DFT results

With r²SCAN+rVV10, we obtain for Sn₂Nb₂O₇ in C2/c a shear modulus μ of 50 GPa and a tensile modulus of 129 GPa. Calculations on LiAl₇Ta₁₆O₄₈ in Fmmm with DFT (r2SCAN) yield a theoretical band gap of 0.19 eV. With hybrid DFT (HSE06), we obtain for Ca₃SiO in P6₃/mmc an enthalpy of formation of -1.48 eV/atom. Calculations on CsV3O8 in P21/m with r²SCAN+rVV10 yield an enthalpy of formation of -2.58 eV/atom. Calculations on the MgZn₂Te₃ (101) surface in Cc with DFT (r2SCAN) yield a surface formation energy of 0.33 J/m^2. Calculations on Si₁₂C₁₁ in C222 with DFT (r2SCAN) yield a shear modulus μ of 175 GPa and a tensile modulus of 411 GPa. Calculations on CsBS6 in Pmn21 with r²SCAN+rVV10 yield a V/N of 27.4 Å³/atom. Calculations on the Hf₅Ir₃B (0001) surface in P6₃/mcm with DFT-PBEsol yield a workfunction of 3.64 eV. With DFT (r2SCAN), we obtain for LiTiW₃Si₈N₁₆ in P6₃/mmc a shear modulus μ of 77 GPa and a tensile modulus of 189 GPa. Calculations on CuBSe₂ in Pna2₁ with HSE06+D3 yield a theoretical band gap of 2.67 eV. Calculations on Mg₃SeS₂ in Immm with DFT (r2SCAN) yield a magnetic moment of 0.00 Bohr magnetons per atom. Calculations on Mg₃B₂N₄ in Ccce with hybrid DFT (HSE06) yield a V/N of 15.1 Å³/atom. Calculations on Ga7RuSi8O28 in P1 with DFT (r2SCAN) yield a maximum atomic magnetic moment μ_max of 2.93 Bohr magnetons and a saturation magnetization of 0.12 T. Calculations on La₄Ni₁₅Br in R3̄m with DFT (r2SCAN) yield an enthalpy of formation of -0.25 eV/atom. Calculations on CoRhPt in P3m1 with DFT (r2SCAN) (remark: the magnetic order is undecided) yield a magnetic moment of 0.00 Bohr magnetons per atom. With hybrid DFT (HSE06), we obtain for SiC in Iba2 a magnetic moment of 0.00 Bohr magnetons per atom. With DFT (r2SCAN), we obtain for Lu2ZrO5 in Cmcm a low-frequency dielectric constant of 11.8. With DFT (r2SCAN), we obtain for ScPtP in F4̄3m a shear modulus μ of 50 GPa and a tensile modulus of 133 GPa. With DFT (r2SCAN), we obtain for the MnP-type ZrTe (211) surface a surface formation energy of 0.91 J/m^2. Calculations on MgBe₁₂C₅N₂ in P3̄m1 with r²SCAN+rVV10 yield an enthalpy of formation of -0.53 eV/atom. With hybrid DFT (HSE06), we obtain for NiMnO₃ in C2/m a theoretical smallest direct gap of 3.38 eV, a crystallographic density D_x of 5.21 g/cm^3 and a decomposition energy ΔE_d (compound minus competing phases) of 69 meV/atom. In experiments on NiMnO3 (rhombohedral, R-3), the band gap is 2.2 eV (nanostructure, UV-visible absorption). With RPBE, we obtain for the (001) surface of Nb2Ga2GeSi in Amm2 an O adsorption energy (RPBE) of -0.17 eV. With DFT (r2SCAN), we obtain for TaIr₈ in I4/mmm a V/N of 14.5 Å³/atom. Calculations on LiTlCd₂Te₄ in I4̄2m with r²SCAN+rVV10 yield a shear modulus μ of 12 GPa and a tensile modulus of 31 GPa.